Calculated properties

| Compound | Symmetry | Theory | Calculated band gap [eV] | experimental value |
|---|---|---|---|---|
| PtGe | P213 | HISS | 0.00 | PtGe (Pnma): band gap = 0 eV (a metal, no gap) |
| SrHOBr | P63mc | hybrid DFT (HSE06) | 5.71 | - |